DFT-PBEsol run on fluorite-type LaH2 [Fm-3m], +3% biaxial strain in the (110) plane, other dimensions held finished: room-temperature resistivity = 18.2 μΩ·cm; vs experiment: unstrained LaH2 (Fm-3m): resistivity 30 μΩ cm (295 K)
DFT-r2SCAN run on BaMg2O3 [Immm], -0.8% biaxial strain in the (100) plane finished: a = 3.625 Å, lattice constant b = 4.131 Å, unit-cell edge length c = 10.47 Å, density ρ = 4.954 g/cc, average nearest-neighbor distance = 2.142 Å, smallest first-neighbour distance of barium = 2.748 Å
AM05 run on orthorhombic TiCo₂Pt [Cmmm, No. 65] finished: net magnetic moment μ = 0.45 Bohr magnetons per atom
DFT-r2SCAN run on trigonal InGa₂Al₃N₆ [P3m1, No. 156] (remark: without LO-TO splitting) finished: highest phonon wavenumber at q = 0 (without LO–TO splitting) = 838 cm⁻¹
DFT-PBEsol run on rhombohedral La₂AgC [R3̄m, No. 166] finished: DOS near EF (about ±0.2 eV) = 0.629 states/eV per atom, Fermi velocity averaged over the Fermi surface = 3.485 10⁵ m/s, polycrystalline shear modulus in the Voigt-Reuss-Hill approximation = 21.58 GPa, Young's modulus E in the Hill approximation = 57.36 GPa, second-order elastic constant C11 = 83.90 GPa, second-order elastic constant C12 = 35.15 GPa
DFT-r2SCAN run on HfMnAu4 [C2/m], +1.5% shear strain between [010] and [100] finished: frequency of the lowest Γ-point optical mode (negative values denote imaginary frequencies) = 65.36 cm⁻¹
DFT-PBEsol run on orthorhombic HfV₂C₂ [Immm, No. 71] finished: DOS near EF (about ±0.2 eV) = 0.339 states/eV per atom, polycrystalline shear modulus in the Voigt-Reuss-Hill approximation = 151.2 GPa, Young's modulus E in the Hill approximation = 367.7 GPa, Poisson's ratio νH in the Hill approximation = 0.216, vL (polycrystal) = 6.980 km/s, transverse elastic wave velocity in the polycrystal = 4.203 km/s
rSCAN run on wurtzite cadmium selenide finished: mean atomic volume = 29.0 Å^3/atom; vs experiment: volume 28.05 Å³/atom (diffraction)
DFT-PBEsol run on tetragonal MgCd₄Te₅ [I4̄m2, No. 119] finished: mean atomic volume = 34.0 Å^3/atom
DFT-PBEsol run on monoclinic Hg₄Se₃Te [Cm, No. 8], on the lattice of Cd4Se3Te finished: average nearest-neighbor distance = 2.648 Å, mean distance d_avg of the 4 nearest atoms from the Hg site = 2.683 Å
MACE-MPA-0 (machine-learned potential) run on tetragonal Mg₂PdH₄ [I4/mmm, No. 139] finished: polycrystalline shear modulus in the Voigt-Reuss-Hill approximation = 36.61 GPa, Young's modulus E in the Hill approximation = 93.93 GPa, second-order elastic constant C11 = 121.5 GPa, second-order elastic constant C12 = 58.21 GPa, second-order elastic constant C13 = 30.28 GPa, second-order elastic constant C33 = 170.0 GPa
DFT-PBEsol run on hexagonal SrCuPb [P6₃/mmc, No. 194] finished: density ρ = 7.564 g/cc, average nearest-neighbor distance = 2.927 Å, a = 4.652 Å, unit-cell edge length c = 8.397 Å, mean distance d_avg of the 3 nearest atoms from the Pb site = 2.686 Å
DFT-PBEsol run on Ni2In-type calcium hydride [P6₃/mmc, No. 194], started as Cmcm finished: bulk modulus K = 53 GPa
DFT-PBEsol run on CsZnBiBr6 [P312] finished: frequency of the lowest Γ-point optical mode (negative values denote imaginary frequencies) = 24.40 cm⁻¹, mean clamped-ion dielectric constant = 3.618, isotropically averaged refractive index n(λ → ∞) = 1.902, optical birefringence (extraordinary minus ordinary) = -0.268
DFT-r2SCAN run on Hf2MoAu [P4/mmm] finished: mean atomic volume = 18.7 Å^3/atom
r²SCAN+D3(BJ) run on monoclinic aluminum niobate [P2/c, No. 13] (remark: without LO-TO splitting) finished: highest phonon wavenumber at q = 0 (without LO–TO splitting) = 854 cm⁻¹